According to r2SCAN, TiSnF6 (titanium tin fluoride) (C2) has a V/N of 14.8 Å³ per atom.

According to r2SCAN, Ni6Fe3S8 (nickel iron sulfide) (R-3m) has a V/N of 15.1 Å³ per atom.

At the HSE06 level, palladinite (PdO) shows a V/N of 12.4 Å³ per atom. In experiments on it, the volume is 12.23 Å³/atom (diffraction).

At the r2SCAN+U level, TiTaVO6 (I41md) shows a V/N of 10.9 Å³ per atom.

According to rev-vdW-DF2, the In-Sn compound In2Sn (P-3m1) has a V/N of 27.2 Å³ per atom.

According to optB86b-vdW, Ba8CuZnGa2N8 (C2/m) has a V/N of 22.0 Å³ per atom.

According to PBEsol, PbLuMn2Te8 (lead lutetium manganese telluride) (P4mm) has a V/N of 29.9 Å³ per atom.

According to r2SCAN+rVV10, Li2HgSiSe4 (I-4) has a V/N of 24.0 Å³ per atom.